cubic Ni3In7 (space group Im-3m, #229)
functional: r²SCAN
atomic volume: 19 Å3/atom

NbSi2 (space group Cmcm)
functional: r²SCAN
atomic volume: 15 Å3/atom
measured: NbSi2 (P6222): volume 14.60 Å³/atom (diffraction)

monoclinic FeTaTe3 (space group P2_1/m, #11)
functional: r2SCAN+rVV10
atomic volume: 27 Å3/atom
measured: FeTaTe3 (P21): volume 25.28 Å³/atom (diffraction)

orthorhombic LaTmO3 (space group Pnma, #62)
functional: r²SCAN
atomic volume: 15 Å3/atom

orthorhombic BaLu2O4 (space group Cmcm, #63)
functional: r²SCAN
atomic volume: 15 Å3/atom

orthorhombic La5Ge4 (space group Pnma, #62)
functional: r2SCAN+rVV10
atomic volume: 29 Å3/atom
measured: volume 28.46 Å³/atom (diffraction)

monoclinic BaAlBO4 (space group P2_1/c, #14)
functional: r²SCAN
atomic volume: 15 Å3/atom

tetragonal NaBaMn4As4 (space group P4/mmm, #123)
functional: r²SCAN
atomic volume: 22 Å3/atom